Simulation summary

* ZrO<sub>2</sub> in C2/m, #12: rigid-ion Morse (force field) cell volume per atom 14.8 A^3/atom; vs expt.: ZrO2 (P21/c): volume 11.74 Å³/atom (diffraction)